r2SCAN+U, quasi-harmonic to first order run on CuCrO2 (P6_3/mmc) finished: mean linear thermal expansion at 300 K by r2SCAN+U = 4.9 10⁻⁶/K, mean linear thermal expansion from 300 to 1000 K by r2SCAN+U = 6.4 10⁻⁶/K, mean Grüneisen parameter at 300 K by r2SCAN+U = 0.80, thermal pressure coefficient at 300 K by r2SCAN+U = 2.26 MPa/K, thermal expansion along a at 300 K by r2SCAN+U = 7.0 10⁻⁶/K, thermal expansion along b at 300 K by r2SCAN+U = 7.0 10⁻⁶/K
r2SCAN+U, quasi-harmonic to first order run on perovskite CaMnO3 (Pnma) finished: mean linear thermal expansion at 300 K by r2SCAN+U = 8.4 10⁻⁶/K, mean linear thermal expansion from 300 to 1000 K by r2SCAN+U = 10.2 10⁻⁶/K, mean Grüneisen parameter at 300 K by r2SCAN+U = 1.55, thermal pressure coefficient at 300 K by r2SCAN+U = 4.73 MPa/K [experimental value: linear thermal expansion coefficient 15.6 10⁻⁶/K (300 to 773 K, optical shadow method)]
r2SCAN+U, quasi-harmonic to first order run on NiO2 (Fd-3m) finished: mean linear thermal expansion at 300 K by r2SCAN+U = 4.7 10⁻⁶/K, mean linear thermal expansion from 300 to 1000 K by r2SCAN+U = 6.6 10⁻⁶/K, mean Grüneisen parameter at 300 K by r2SCAN+U = 0.64, thermal pressure coefficient at 300 K by r2SCAN+U = 1.70 MPa/K
r2SCAN+U, quasi-harmonic to first order run on Zn3FeB6O13 (Cm) finished: mean linear thermal expansion at 300 K by r2SCAN+U = 3.3 10⁻⁶/K, mean linear thermal expansion from 300 to 1000 K by r2SCAN+U = 5.3 10⁻⁶/K, mean Grüneisen parameter at 300 K by r2SCAN+U = 0.74, thermal pressure coefficient at 300 K by r2SCAN+U = 1.88 MPa/K
r2SCAN+U, quasi-harmonic to first order run on Li7V2O6F3 (C2/m) finished: mean linear thermal expansion at 300 K by r2SCAN+U = 23.5 10⁻⁶/K, mean Grüneisen parameter at 300 K by r2SCAN+U = 1.74, thermal pressure coefficient at 300 K by r2SCAN+U = 6.53 MPa/K
r2SCAN+U, quasi-harmonic to first order run on Li4MoO5 (P-1) finished: mean linear thermal expansion at 300 K by r2SCAN+U = 24.9 10⁻⁶/K, mean Grüneisen parameter at 300 K by r2SCAN+U = 1.56, thermal pressure coefficient at 300 K by r2SCAN+U = 5.41 MPa/K
r2SCAN+U, quasi-harmonic to first order run on α-MnSe (Fm-3m) finished: mean linear thermal expansion at 300 K by r2SCAN+U = 16.9 10⁻⁶/K, mean linear thermal expansion from 300 to 1000 K by r2SCAN+U = 17.3 10⁻⁶/K, mean Grüneisen parameter at 300 K by r2SCAN+U = 1.82, thermal pressure coefficient at 300 K by r2SCAN+U = 3.54 MPa/K
r2SCAN+U, quasi-harmonic to first order run on MoBO4 (I4_1/amd) finished: mean linear thermal expansion at 300 K by r2SCAN+U = 3.1 10⁻⁶/K, mean linear thermal expansion from 300 to 1000 K by r2SCAN+U = 4.6 10⁻⁶/K, mean Grüneisen parameter at 300 K by r2SCAN+U = 0.80, thermal pressure coefficient at 300 K by r2SCAN+U = 2.21 MPa/K
r2SCAN+U, quasi-harmonic to first order run on MgMnO2 (R-3m) finished: mean linear thermal expansion at 300 K by r2SCAN+U = 11.5 10⁻⁶/K, mean linear thermal expansion from 300 to 1000 K by r2SCAN+U = 13.3 10⁻⁶/K, mean Grüneisen parameter at 300 K by r2SCAN+U = 1.66, thermal pressure coefficient at 300 K by r2SCAN+U = 5.42 MPa/K